Relaxed structures from a DFT study of Pt on La's site in La2O3 (P-3m1)

They can include metastable forms and reference structures, such as a clean host or a free molecule. Learned potentials proposed many of the starting structures, and made any amorphous part.

A periodic cell (La23O36Pt, charge +1), relaxed in r2SCAN with forces of up to 0.15 eV/Å left:
60
Lattice="7.8705 0 -6.1266 -3.9353 6.8161 -6.1266 3.9353 6.8161 6.1266" pbc="T T T"
O 5.915 5.694 -8.337
O 1.88 5.777 -8.325
La 3.839 4.616 -7.672
La 5.862 7.894 -7.576
La 1.936 8.021 -7.58
O 3.935 9.086 -7.229
O 1.996 3.485 -6.216
O 4.009 6.486 -6.084
O 7.848 6.587 -6.071
O -0.183 6.954 -6.071
O 6.153 10.444 -6.078
O 7.849 0.43 -6.049
O 6.287 3.213 -6.048
Pt 7.871 2.271 -4.943
La 3.937 9.086 -4.661
La 4.052 2.228 -4.608
La 2.03 5.621 -4.627
La 5.993 5.606 -4.621
La -1.992 5.802 -4.604
La -0.105 9.052 -4.617
La 7.894 9.166 -4.629
La 5.922 12.608 -4.618
O -0.036 4.58 -4.078
O 4.026 4.485 -3.964
O 1.975 7.938 -4.021
O 5.914 7.962 -4.02
O 3.919 11.361 -4.022
O 7.875 11.463 -3.963
O 6.297 1.393 -3.881
O 7.901 4.075 -3.879
O -2.388 8.164 -3.878
O 0.001 2.274 -2.375
O 3.939 2.254 -2.212
O 1.997 5.618 -2.18
O 6.035 5.707 -2.201
O 9.821 5.684 -2.206
O -0.037 8.96 -2.199
O 3.939 9.089 -2.155
O 7.914 9.142 -2.182
O 1.9 12.505 -2.178
La 1.918 1.169 -1.557
La -0.002 4.488 -1.56
La 9.89 7.979 -1.556
La 4.053 4.591 -1.546
La 1.999 7.899 -1.541
La 5.939 8.002 -1.54
La -0.018 11.235 -1.543
La 3.877 11.364 -1.543
La 7.945 4.534 -1.45
O 3.992 6.755 -0.093
O 1.89 10.21 -0.092
O 5.582 3.51 0.043
O 1.606 3.177 0.08
O 8.08 6.902 0.053
La 3.937 9.089 1.41
La 1.876 5.6 1.526
La 5.824 5.657 1.498
O 1.961 7.902 2.052
O 5.95 7.967 2.052
O 3.844 4.497 2.168

A periodic cell (La23O36Pt, charge +1, atomic moments summing to 1.8 μB), relaxed in r2SCAN with forces of up to 0.21 eV/Å left:
60
Lattice="7.8705 0 -6.1266 -3.9353 6.8161 -6.1266 3.9353 6.8161 6.1266" pbc="T T T"
O 4.006 9.131 -8.554
O 5.901 5.776 -8.429
O 1.968 5.741 -8.243
La 1.981 8.005 -7.765
La 3.951 4.559 -7.653
La 5.929 7.952 -7.588
O 5.704 3.728 -6.246
O 5.856 10.139 -6.229
O 1.943 3.434 -6.08
O 4.095 6.914 -6.142
O 7.798 6.851 -6.1
O 2.094 10.155 -6.138
O -0.022 6.828 -6.03
La -2.014 5.585 -4.693
La 0.163 9.074 -4.709
La 3.932 2.35 -4.576
La 1.888 5.651 -4.584
La 5.832 5.705 -4.637
La 3.99 9.08 -4.592
La 7.891 9.065 -4.566
La 5.955 12.573 -4.591
Pt 8.717 2.779 -4.216
O -2.106 8.023 -4.185
O 7.877 4.433 -4.095
O 2.021 7.915 -3.95
O 4.005 11.358 -3.956
O 5.711 1.114 -3.95
O -0.042 4.52 -3.937
O 3.893 4.608 -3.89
O 5.927 7.951 -3.89
O 7.854 11.32 -3.947
O 9.791 5.668 -2.285
O -0.009 9.003 -2.315
O 5.942 5.637 -2.175
O 2.009 12.48 -2.181
O -0.006 2.261 -2.128
O 1.915 5.641 -2.06
O 3.943 9.08 -2.127
O 7.901 9.05 -2.116
O 3.87 2.332 -2.021
La -0.02 11.328 -1.588
La -0.125 4.518 -1.456
La 3.962 4.609 -1.509
La 5.937 7.946 -1.491
La 1.962 7.955 -1.524
La 3.976 11.351 -1.524
La 1.895 1.085 -1.445
La 7.905 4.571 -1.412
La 9.877 7.922 -1.44
O -0.028 13.31 -0.189
O 7.881 6.705 -0.067
O 3.919 6.814 0.021
O 1.917 10.217 0.017
O 1.806 3.357 0.226
La 5.987 5.705 1.548
La 2.083 5.782 1.462
La 3.967 9.096 1.531
O 3.996 4.542 2.056
O 2.001 7.965 2.197
O 5.93 7.96 2.195

A periodic cell (La23O36Pt, charge +3, atomic moments summing to 1.8 μB), relaxed in r2SCAN with forces of up to 0.18 eV/Å left:
60
Lattice="7.8705 0 -6.1266 -3.9353 6.8161 -6.1266 3.9353 6.8161 6.1266" pbc="T T T"
O 5.366 8.226 -10.004
O 5.921 5.702 -8.41
O 1.858 5.811 -8.294
La 3.834 4.656 -7.713
La 5.843 7.847 -7.513
La 1.903 8.064 -7.529
O 3.933 9.081 -7.207
O 2.118 3.439 -6.159
O 4.124 6.482 -6.061
O 7.833 6.538 -6.122
O -0.244 6.997 -6.11
O 6.102 10.533 -6.067
O 7.836 0.546 -6.024
O 6.43 3.135 -6.022
Pt 7.871 2.273 -4.91
La 3.986 2.234 -4.662
La -1.973 5.733 -4.679
La 2.085 5.588 -4.646
La 6.018 5.65 -4.595
La -0.075 9.017 -4.608
La 3.937 9.085 -4.635
La 7.896 9.223 -4.641
La 5.878 12.592 -4.608
O -0.007 4.595 -4.14
O 4.084 4.482 -3.981
O 1.976 7.91 -4.023
O 5.938 7.979 -4.016
O 3.887 11.364 -4.021
O 7.852 11.501 -3.98
O 6.383 1.458 -3.873
O 7.912 3.982 -3.868
O -0.005 2.28 -2.45
O 3.931 2.249 -2.273
O 9.815 5.682 -2.278
O 2.018 5.575 -2.209
O 6.073 5.715 -2.161
O -0.061 8.921 -2.174
O 7.95 9.181 -2.199
O 1.85 12.509 -2.205
O 3.939 9.089 -2.088
La -0.003 4.508 -1.655
La 1.919 1.167 -1.644
La 4.086 4.579 -1.585
La 1.987 7.852 -1.558
La 5.988 8.02 -1.551
La 9.888 7.956 -1.647
La -0.045 11.212 -1.588
La 3.835 11.395 -1.564
La 7.99 4.537 -1.397
O 3.887 6.679 -0.039
O 8.138 6.928 0.016
O 1.871 10.332 -0.039
O 1.477 3.122 0.1
O 5.527 3.416 0.06
La 3.933 9.092 1.35
La 5.771 5.631 1.482
La 1.918 5.65 1.456
O 1.936 7.923 1.994
O 5.944 7.941 1.986
O 3.821 4.452 2.144

A periodic cell (La23O36Pt, charge -1), relaxed in r2SCAN with forces of up to 0.11 eV/Å left:
60
Lattice="7.8705 0 -6.1266 -3.9353 6.8161 -6.1266 3.9353 6.8161 6.1266" pbc="T T T"
O 3.97 9.111 -8.531
O 1.973 5.693 -8.304
O 5.915 5.716 -8.339
La 1.987 7.969 -7.757
La 3.943 4.542 -7.657
La 5.919 7.972 -7.698
O 5.648 3.598 -6.267
O 3.983 6.901 -6.174
O 5.866 10.143 -6.224
O 2.08 10.191 -6.172
O 1.919 3.423 -6.098
O 0.051 6.737 -6.102
O 7.842 6.896 -6.135
La 0.073 9.095 -4.656
La 3.924 2.315 -4.571
La -1.991 5.637 -4.64
La 1.899 5.665 -4.585
La 5.852 5.675 -4.641
La 3.957 9.075 -4.64
La 7.877 9.051 -4.606
La 5.946 12.546 -4.628
Pt 8.817 2.831 -4.172
O 7.831 4.597 -4.086
O -1.951 7.913 -4.141
O 5.681 1.061 -3.952
O 7.867 11.321 -3.968
O 3.987 11.356 -3.984
O -0.022 4.521 -3.889
O 3.893 4.585 -3.896
O 1.999 7.916 -3.948
O 5.904 7.936 -3.942
O 0.034 9.047 -2.251
O 5.893 5.66 -2.176
O 9.816 5.709 -2.207
O 3.942 9.084 -2.179
O 7.863 9.053 -2.169
O 2.02 12.502 -2.179
O -0.007 2.268 -2.088
O 1.923 5.64 -2.067
O 3.872 2.31 -2.031
La 7.885 4.546 -1.551
La -0.002 11.356 -1.562
La 3.945 4.583 -1.483
La 5.91 7.945 -1.511
La 1.974 7.95 -1.508
La 3.967 11.358 -1.526
La 1.894 1.094 -1.385
La -0.084 4.514 -1.389
La 9.841 7.97 -1.411
O 0.004 13.325 -0.174
O 7.828 6.791 -0.058
O 3.947 6.841 -0.004
O 1.975 10.188 0.003
O 1.94 3.414 0.196
La 2.022 5.722 1.522
La 5.987 5.724 1.527
La 3.944 9.101 1.554
O 4.022 4.575 2.103
O 1.988 7.976 2.219
O 5.899 7.971 2.226

A periodic cell (La23O36Pt, charge -3), relaxed in r2SCAN with forces of up to 0.11 eV/Å left:
60
Lattice="7.8705 0 -6.1266 -3.9353 6.8161 -6.1266 3.9353 6.8161 6.1266" pbc="T T T"
O 1.967 5.61 -8.343
O 5.941 5.739 -8.287
La 1.902 7.854 -7.679
La 5.914 8.019 -7.731
La 3.965 4.504 -7.65
O 3.848 9.02 -7.19
O 5.628 3.468 -6.275
O 0.029 6.714 -6.191
O 6.182 10.297 -6.113
O 3.884 6.446 -6.034
La 3.936 9.093 -4.766
La 5.814 5.622 -4.679
La 1.959 5.662 -4.653
La 7.877 9.072 -4.663
La -0.009 9.228 -4.663
La 3.988 2.231 -4.571
La -1.948 5.663 -4.623
La 6.001 12.511 -4.648
O 5.869 7.933 -4.089
O 1.962 7.997 -4.106
O 3.982 11.347 -4.085
Pt 8.794 2.793 -3.975
O 7.78 4.544 -4.002
O -1.937 7.891 -4.049
O 5.821 1.05 -3.885
O -0.013 4.506 -3.916
O 3.902 4.481 -3.909
O 7.949 11.341 -3.945
O 1.927 5.76 -2.254
O 3.936 9.08 -2.251
O 5.927 5.709 -2.237
O 7.841 9.023 -2.246
O 0.053 9.079 -2.243
O 2.032 12.51 -2.212
O 3.935 2.229 -2.105
O -0.013 2.271 -2.116
O 9.75 5.737 -2.149
La 7.849 4.512 -1.58
La 1.982 7.969 -1.576
La 5.893 7.952 -1.573
La 3.939 11.334 -1.57
La 0.039 4.53 -1.455
La 3.915 4.568 -1.522
La -0.026 11.395 -1.545
La 1.918 1.149 -1.425
La 9.835 7.997 -1.441
O 2.125 3.635 -0.302
O 0.042 13.358 -0.156
O 0.087 6.848 -0.022
O 3.944 6.896 -0.046
O 7.823 6.886 -0.018
O 2.028 10.191 -0.022
O 5.824 10.181 -0.032
O 5.651 3.659 0.087
La 1.939 5.683 1.531
La 5.93 5.718 1.486
La 3.946 9.083 1.515
O 3.937 4.67 2.185
O 1.996 7.958 2.199
O 5.893 7.995 2.231

A periodic cell (La23O36Pt, charge -2, atomic moments summing to 0.9 μB), relaxed in r2SCAN with forces of up to 0.11 eV/Å left:
60
Lattice="7.8705 0 -6.1266 -3.9353 6.8161 -6.1266 3.9353 6.8161 6.1266" pbc="T T T"
O 1.962 5.629 -8.352
O 5.933 5.74 -8.299
La 3.944 4.517 -7.653
La 1.9 7.869 -7.687
La 5.969 7.999 -7.73
O 3.9 9.053 -7.464
O 5.625 3.505 -6.283
O 0.045 6.696 -6.175
O 6.159 10.265 -6.13
O 3.877 6.516 -6.03
La 3.951 9.08 -4.797
La 5.79 5.635 -4.67
La 7.868 9.08 -4.65
La 0.053 9.197 -4.665
La 3.959 2.247 -4.563
La -1.949 5.652 -4.636
La 1.946 5.655 -4.628
La 5.994 12.513 -4.649
Pt 8.808 2.83 -4.208
O 7.797 4.59 -4.06
O -1.94 7.91 -4.107
O 5.867 7.932 -4.066
O 1.998 7.965 -4.073
O 3.992 11.327 -4.095
O 5.786 1.067 -3.891
O -0.021 4.514 -3.886
O 3.888 4.487 -3.881
O 7.936 11.346 -3.948
O 0.06 9.076 -2.275
O 3.94 9.073 -2.275
O 1.922 5.698 -2.167
O 5.885 5.682 -2.214
O 9.769 5.733 -2.172
O 7.832 9.03 -2.222
O 2.043 12.493 -2.211
O 0.008 2.284 -2.083
O 3.886 2.256 -2.052
La 7.854 4.565 -1.578
La 1.994 7.962 -1.566
La 5.883 7.955 -1.566
La 3.954 11.317 -1.571
La 3.914 4.56 -1.488
La -0.012 11.381 -1.545
La 1.902 1.083 -1.41
La -0.029 4.539 -1.424
La 9.836 8.008 -1.43
O 0.049 13.346 -0.169
O 0.035 6.907 -0.057
O 2.075 3.571 0.013
O 7.825 6.845 -0.045
O 3.922 6.885 -0.031
O 2.031 10.184 -0.028
O 5.821 10.187 -0.017
O 5.713 3.595 0.08
La 1.985 5.746 1.533
La 5.949 5.702 1.492
La 3.952 9.099 1.539
O 3.953 4.656 2.177
O 1.998 7.995 2.225
O 5.895 7.971 2.233

A periodic cell (La23O36Pt, atomic moments summing to 0.9 μB), relaxed in r2SCAN:
60
Lattice="7.8705 0 -6.1266 -3.9353 6.8161 -6.1266 3.9353 6.8161 6.1266" pbc="T T T"
O 4.011 9.14 -8.578
O 5.906 5.739 -8.38
O 1.967 5.722 -8.275
La 1.988 7.994 -7.761
La 3.944 4.551 -7.654
La 5.924 7.958 -7.644
O 5.67 3.646 -6.264
O 4.033 6.931 -6.182
O 5.853 10.136 -6.23
O 2.101 10.169 -6.171
O 1.927 3.432 -6.086
O 0.013 6.784 -6.063
O 7.814 6.865 -6.118
La -2.007 5.619 -4.663
La 0.109 9.067 -4.659
La 3.926 2.334 -4.574
La 1.891 5.656 -4.584
La 5.85 5.683 -4.641
La 3.972 9.076 -4.62
La 7.879 9.059 -4.587
La 5.946 12.564 -4.61
Pt 8.778 2.811 -4.212
O 7.852 4.53 -4.081
O -2.021 7.96 -4.147
O 7.854 11.322 -3.959
O 3.996 11.358 -3.97
O 5.694 1.092 -3.95
O -0.032 4.52 -3.908
O 3.896 4.599 -3.896
O 2.008 7.91 -3.942
O 5.914 7.938 -3.921
O 0.023 9.025 -2.263
O 5.918 5.651 -2.179
O 9.818 5.698 -2.23
O 3.944 9.082 -2.154
O 2.015 12.489 -2.186
O -0.007 2.263 -2.111
O 1.921 5.632 -2.061
O 7.878 9.054 -2.148
O 3.869 2.326 -2.024
La -0.004 11.344 -1.564
La 3.96 4.599 -1.494
La 7.899 4.57 -1.486
La 1.975 7.946 -1.507
La 5.922 7.946 -1.504
La 3.969 11.355 -1.523
La 1.896 1.083 -1.42
La -0.107 4.516 -1.427
La 9.857 7.958 -1.416
O 0 13.32 -0.179
O 7.852 6.746 -0.066
O 3.936 6.826 0.004
O 1.952 10.198 0.012
O 1.849 3.37 0.213
La 2.044 5.749 1.514
La 5.986 5.711 1.532
La 3.952 9.099 1.54
O 4.007 4.549 2.079
O 1.989 7.971 2.211
O 5.913 7.963 2.21

A periodic cell (La23O36Pt, charge +2, atomic moments summing to 0.9 μB), relaxed in r2SCAN with forces of up to 0.15 eV/Å left:
60
Lattice="7.8705 0 -6.1266 -3.9353 6.8161 -6.1266 3.9353 6.8161 6.1266" pbc="T T T"
O 5.912 5.692 -8.361
O 1.871 5.803 -8.322
La 3.83 4.637 -7.69
La 5.848 7.878 -7.551
La 1.923 8.033 -7.519
O 3.93 9.085 -7.228
O 2.026 3.479 -6.2
O 4.039 6.493 -6.071
O 7.839 6.574 -6.087
O -0.2 6.968 -6.082
O 6.126 10.48 -6.069
O 7.868 0.491 -6.028
O 6.346 3.187 -6.028
Pt 7.861 2.269 -4.915
La 4.03 2.238 -4.625
La 2.048 5.605 -4.621
La 5.991 5.635 -4.607
La -1.984 5.779 -4.625
La -0.092 9.03 -4.59
La 3.94 9.087 -4.644
La 7.897 9.185 -4.631
La 5.907 12.598 -4.615
O -0.026 4.584 -4.098
O 4.045 4.48 -3.969
O 1.978 7.923 -4.01
O 5.927 7.973 -4.015
O 3.914 11.371 -4.022
O 7.866 11.477 -3.975
O 6.359 1.439 -3.868
O 7.897 4.029 -3.867
O -2.437 8.184 -3.864
O 0.003 2.272 -2.409
O 3.947 2.247 -2.235
O 2.004 5.582 -2.17
O 6.054 5.71 -2.185
O 9.822 5.685 -2.226
O -0.04 8.944 -2.176
O 7.934 9.162 -2.182
O 1.879 12.513 -2.183
O 3.939 9.092 -2.131
La 1.925 1.166 -1.601
La -0.018 4.494 -1.608
La 4.076 4.588 -1.56
La 9.891 7.97 -1.601
La -0.025 11.225 -1.56
La 1.998 7.877 -1.533
La 5.956 8.01 -1.542
La 3.865 11.377 -1.543
La 7.965 4.532 -1.422
O 3.972 6.734 -0.077
O 1.891 10.241 -0.075
O 8.101 6.912 0.045
O 1.513 3.123 0.111
O 5.564 3.469 0.061
La 3.935 9.09 1.387
La 1.878 5.61 1.513
La 5.805 5.651 1.495
O 1.953 7.897 2.026
O 5.962 7.967 2.026
O 3.832 4.483 2.156

A periodic cell (La23O36Pt, charge +5, atomic moments summing to 1.8 μB), relaxed in r2SCAN with forces of up to 0.43 eV/Å left:
60
Lattice="7.8705 0 -6.1266 -3.9353 6.8161 -6.1266 3.9353 6.8161 6.1266" pbc="T T T"
O 3.914 9.504 -8.436
O 1.869 5.821 -8.257
O 5.894 5.675 -8.244
La 3.807 4.666 -7.667
La 5.755 7.953 -7.607
La 1.927 8.079 -7.517
O 3.933 7.059 -6.215
O 5.872 10.253 -6.172
O 7.835 0.417 -6.113
O 2.09 3.455 -6.137
O -0.115 6.956 -6.118
O 7.907 6.452 -5.952
O 6.456 3.062 -5.948
Pt 7.858 2.015 -4.931
La 4.002 2.294 -4.652
La -1.983 5.637 -4.627
La 1.994 5.655 -4.604
La 6.006 5.799 -4.598
La -0.127 8.942 -4.558
La 7.897 9.18 -4.614
La 3.9 9.118 -4.514
La 5.872 12.597 -4.516
O -0.007 4.595 -4.062
O 4.086 4.609 -4.098
O 3.911 11.431 -3.966
O 7.797 11.455 -3.958
O 6.327 1.26 -3.933
O 1.919 7.938 -3.922
O -2.44 7.975 -3.942
O 5.921 8.012 -3.95
O 7.878 3.426 -3.544
O 0.037 2.281 -2.397
O 9.801 5.672 -2.256
O 3.967 2.339 -2.234
O 2.048 5.566 -2.151
O 6.117 5.756 -2.23
O 7.947 9.218 -2.162
O 1.823 12.508 -2.161
O -0.097 8.891 -2.141
O 3.907 9.105 -2.044
La 1.96 1.167 -1.625
La 0.009 4.494 -1.571
La 4.158 4.625 -1.623
La 9.899 7.985 -1.647
La -0.08 11.198 -1.572
La 1.973 7.864 -1.51
La 5.987 8.078 -1.512
La 3.832 11.428 -1.499
La 7.954 4.771 -1.106
O 5.948 3.423 -0.055
O 8.083 6.954 0.026
O 1.827 10.341 0.004
O 3.909 6.652 0.051
O 1.438 3.008 0.211
La 3.976 9.102 1.402
La 2.026 5.708 1.467
La 5.781 5.665 1.565
O 1.971 7.948 2.028
O 5.991 7.964 2.045
O 3.875 4.37 2.13

A periodic cell (La23O36Pt, charge +4, atomic moments summing to 0.9 μB), relaxed in r2SCAN with forces of up to 0.39 eV/Å left:
60
Lattice="7.8705 0 -6.1266 -3.9353 6.8161 -6.1266 3.9353 6.8161 6.1266" pbc="T T T"
O 3.913 9.523 -8.458
O 5.894 5.663 -8.227
O 1.878 5.803 -8.246
La 3.813 4.648 -7.658
La 5.738 7.961 -7.653
La 1.953 8.085 -7.565
O 2.073 3.457 -6.157
O 3.929 7.07 -6.225
O 5.866 10.239 -6.181
O 7.838 0.421 -6.141
O -0.106 6.933 -6.103
O 6.368 3.078 -5.981
O 7.916 6.444 -5.925
Pt 7.858 2.039 -4.953
La 4.03 2.302 -4.641
La -1.987 5.654 -4.606
La 1.972 5.667 -4.605
La 6.001 5.778 -4.609
La -0.144 8.952 -4.571
La 7.894 9.163 -4.62
La 3.901 9.112 -4.52
La 5.892 12.627 -4.505
O -0.01 4.588 -4.055
O 4.065 4.622 -4.09
O 3.923 11.428 -3.963
O 7.8 11.441 -3.957
O 6.276 1.257 -3.925
O 1.926 7.939 -3.915
O -2.402 7.963 -3.94
O 5.917 7.996 -3.949
O 7.871 3.445 -3.586
O 0.035 2.278 -2.391
O 3.968 2.35 -2.22
O 6.11 5.747 -2.237
O 9.807 5.675 -2.246
O 7.929 9.205 -2.175
O 1.836 12.504 -2.151
O 2.041 5.577 -2.147
O -0.093 8.899 -2.14
O 3.909 9.098 -2.049
La 1.958 1.177 -1.6
La 4.145 4.631 -1.613
La 9.898 7.999 -1.615
La -0.073 11.204 -1.559
La 0.007 4.474 -1.536
La 1.969 7.871 -1.512
La 5.984 8.068 -1.508
La 3.844 11.422 -1.495
La 7.957 4.767 -1.111
O 5.965 3.432 -0.059
O 8.055 6.947 0.022
O 1.819 10.316 -0.007
O 3.916 6.647 0.053
O 1.518 3.015 0.178
La 3.98 9.101 1.416
La 2.031 5.699 1.479
La 5.798 5.674 1.577
O 1.975 7.946 2.035
O 3.89 4.383 2.145
O 5.988 7.966 2.054

A periodic cell (La23O36Pt, charge +7, atomic moments summing to 1.8 μB), relaxed in r2SCAN with forces of up to 0.25 eV/Å left:
60
Lattice="7.8705 0 -6.1266 -3.9353 6.8161 -6.1266 3.9353 6.8161 6.1266" pbc="T T T"
O 3.943 9.588 -8.464
O 5.893 5.65 -8.284
O 1.848 5.8 -8.274
La 3.803 4.672 -7.689
La 5.825 7.871 -7.521
La 1.881 8.023 -7.446
O -0.113 6.976 -6.16
O 3.919 7.021 -6.231
O 5.845 10.184 -6.22
O 7.84 0.427 -6.11
O 2.105 3.439 -6.105
O 7.869 6.553 -6.018
O 6.517 3.01 -5.911
Pt 7.876 1.97 -4.94
La 3.973 2.299 -4.656
La -1.983 5.617 -4.648
La 2.03 5.628 -4.608
La 6.037 5.807 -4.55
La 7.887 9.181 -4.619
La -0.109 8.932 -4.545
La 3.904 9.108 -4.531
La 5.868 12.62 -4.487
O -0.009 4.608 -4.062
O 4.129 4.62 -4.083
O 1.919 7.927 -3.952
O 3.902 11.446 -4.032
O 7.779 11.464 -3.996
O 6.413 1.258 -3.888
O -2.482 7.968 -3.917
O 5.915 8.003 -3.945
O 7.898 3.418 -3.507
O 0.031 2.29 -2.364
O 9.774 5.67 -2.251
O 3.976 2.325 -2.246
O 2.059 5.568 -2.155
O 6.136 5.752 -2.196
O -0.097 8.896 -2.169
O 7.939 9.227 -2.178
O 1.797 12.499 -2.166
O 3.91 9.119 -2.071
La 1.985 1.153 -1.65
La 9.865 7.982 -1.662
La 0.018 4.525 -1.61
La 4.164 4.613 -1.614
La -0.108 11.18 -1.594
La 1.979 7.871 -1.522
La 5.975 8.094 -1.509
La 3.814 11.416 -1.515
La 7.944 4.84 -0.994
O 5.967 3.401 -0.094
O 8.117 7.021 0.036
O 1.85 10.345 0.019
O 3.893 6.682 0.065
O 1.395 2.969 0.232
La 3.969 9.122 1.406
La 2.026 5.749 1.459
La 5.743 5.675 1.571
O 3.839 4.376 2.103
O 1.971 7.955 2.055
O 5.971 7.964 2.073

A periodic cell (La23O36Pt, charge +7, atomic moments summing to 5.2 μB), relaxed in r2SCAN with forces of up to 0.13 eV/Å left:
60
Lattice="7.8705 0 -6.1266 -3.9353 6.8161 -6.1266 3.9353 6.8161 6.1266" pbc="T T T"
O 5.353 8.209 -9.977
O 5.812 5.65 -8.403
O 1.857 5.857 -8.32
La 3.755 4.596 -7.78
La 5.886 7.799 -7.543
La 1.841 8.033 -7.536
O 3.93 9.096 -6.983
O 2.126 3.471 -6.175
O 7.801 6.587 -6.15
O 3.958 6.715 -6.09
O -0.146 6.987 -6.149
O 6.018 10.355 -6.053
O 7.857 0.611 -5.998
O 6.458 3.103 -5.998
Pt 7.878 2.266 -4.897
La 3.974 2.341 -4.703
La -2.043 5.68 -4.7
La 1.952 5.629 -4.635
La 6.123 5.646 -4.564
La -0.133 8.909 -4.558
La 7.921 9.093 -4.639
La 5.807 12.691 -4.572
La 3.929 9.08 -4.486
O -0.087 4.586 -4.129
O 4.079 4.644 -4.122
O 7.719 11.429 -4.123
O 1.921 7.923 -3.962
O 5.945 7.92 -3.976
O 3.931 11.406 -3.981
O 6.424 1.484 -3.85
O 7.933 3.933 -3.855
O 0.003 2.271 -2.423
O 3.962 2.356 -2.294
O 9.908 5.618 -2.286
O 1.983 5.552 -2.207
O 6.113 5.675 -2.175
O -0.101 8.917 -2.179
O 7.974 9.169 -2.211
O 1.861 12.545 -2.211
O 3.934 9.085 -2.022
La 1.958 1.199 -1.674
La -0.049 4.503 -1.668
La 9.903 7.933 -1.669
La 4.062 4.667 -1.649
La 0.051 11.186 -1.642
La 1.969 7.849 -1.524
La 5.993 8.011 -1.531
La 3.847 11.401 -1.525
La 8.023 4.607 -1.426
O 3.9 6.638 -0.043
O 8.101 6.879 -0.015
O 1.837 10.342 -0.047
O 1.447 3.069 0.129
O 5.676 3.435 0.1
La 2.013 5.624 1.418
La 3.941 9.088 1.354
La 5.874 5.726 1.486
O 3.958 4.372 2.012
O 1.974 7.862 1.994
O 5.987 8.008 1.993

A periodic cell (La23O36Pt, charge +6, atomic moments summing to 2.7 μB), relaxed in r2SCAN with forces of up to 0.58 eV/Å left:
60
Lattice="7.8705 0 -6.1266 -3.9353 6.8161 -6.1266 3.9353 6.8161 6.1266" pbc="T T T"
O 3.917 9.5 -8.433
O 5.894 5.679 -8.261
O 1.854 5.817 -8.264
La 3.805 4.675 -7.683
La 5.769 7.94 -7.576
La 1.917 8.068 -7.501
O 3.927 7.051 -6.224
O 5.873 10.244 -6.175
O 7.844 0.44 -6.117
O 2.099 3.436 -6.115
O -0.145 6.964 -6.131
O 7.906 6.459 -5.974
O 6.502 3.028 -5.944
Pt 7.867 2.009 -4.94
La 3.98 2.288 -4.665
La -1.977 5.628 -4.641
La 2.016 5.64 -4.614
La 6.022 5.801 -4.587
La -0.105 8.936 -4.554
La 7.89 9.191 -4.62
La 3.898 9.106 -4.514
La 5.857 12.578 -4.519
O -0.003 4.599 -4.062
O 4.109 4.6 -4.113
O 5.923 8.005 -3.954
O 3.9 11.426 -3.986
O 7.795 11.464 -3.971
O 6.384 1.252 -3.928
O 1.917 7.925 -3.934
O -2.476 7.981 -3.935
O 7.889 3.415 -3.529
O 0.035 2.285 -2.373
O 3.976 2.33 -2.26
O 9.793 5.672 -2.259
O 2.059 5.558 -2.166
O 6.127 5.755 -2.223
O 7.942 9.225 -2.168
O 1.812 12.5 -2.173
O -0.095 8.885 -2.147
O 3.906 9.103 -2.051
La 9.871 7.975 -1.666
La 1.984 1.153 -1.65
La 0.015 4.524 -1.594
La 4.165 4.616 -1.638
La -0.089 11.19 -1.586
La 1.978 7.854 -1.517
La 5.981 8.077 -1.515
La 3.819 11.417 -1.511
La 7.954 4.777 -1.092
O 5.933 3.41 -0.061
O 8.102 6.971 0.023
O 1.844 10.348 0.017
O 3.895 6.659 0.055
O 1.406 2.986 0.206
La 3.971 9.107 1.402
La 2.026 5.719 1.457
La 5.764 5.653 1.553
O 1.97 7.953 2.036
O 5.98 7.958 2.048
O 3.857 4.365 2.116

A periodic cell (La23O36Pt, charge -2, atomic moments summing to 0.9 μB), relaxed in r2SCAN with forces of up to 0.13 eV/Å left:
60
Lattice="7.8705 0 -6.1266 -3.9353 6.8161 -6.1266 3.9353 6.8161 6.1266" pbc="T T T"
O 1.97 5.643 -8.323
O 5.934 5.718 -8.302
O 3.911 9.075 -7.953
La 1.923 7.904 -7.721
La 5.954 7.98 -7.697
La 3.957 4.525 -7.649
O 5.649 3.538 -6.279
O 0.021 6.728 -6.153
O 3.923 6.689 -6.065
O 6.037 10.207 -6.136
La 5.819 5.648 -4.651
La 3.943 9.078 -4.726
La 0.025 9.174 -4.654
La 3.946 2.257 -4.579
La -1.959 5.656 -4.623
La 1.933 5.68 -4.629
La 7.875 9.062 -4.627
La 5.979 12.513 -4.639
Pt 8.781 2.81 -4.068
O -1.936 7.896 -4.065
O 7.796 4.599 -4.012
O 5.886 7.938 -4.017
O 1.98 7.965 -4.036
O 3.985 11.343 -4.049
O 7.917 11.329 -3.951
O 5.749 1.044 -3.934
O -0.011 4.515 -3.901
O 3.881 4.522 -3.924
O 3.935 9.079 -2.273
O 1.922 5.708 -2.188
O 5.883 5.69 -2.197
O 9.79 5.731 -2.156
O 7.848 9.04 -2.197
O 0.051 9.066 -2.237
O 2.031 12.495 -2.197
O 0.003 2.272 -2.09
O 3.897 2.263 -2.1
La 3.953 11.329 -1.555
La 3.902 4.558 -1.504
La 7.854 4.577 -1.549
La 1.989 7.959 -1.549
La 5.887 7.955 -1.546
La -0.014 11.372 -1.54
La 1.916 1.102 -1.413
La -0.014 4.524 -1.421
La 9.846 7.994 -1.417
O 0.041 13.337 -0.159
O 2.127 3.587 -0.075
O 7.809 6.835 -0.04
O 0.032 6.865 -0.017
O 3.922 6.878 -0.029
O 2.024 10.18 -0.017
O 5.817 10.192 -0.017
O 5.826 3.513 0.057
La 1.979 5.704 1.538
La 5.952 5.705 1.506
La 3.944 9.09 1.539
O 3.976 4.628 2.172
O 1.99 7.975 2.227
O 5.891 7.966 2.227
